Computed values

Experiment gives Sc2O3 (Ia-3) a band gap of 6.3 eV.
Task: estimate the GW (G0W0@PBEsol) result for Sc₂O₃ [No. 167].
Answer: theoretical band gap 6.44 eV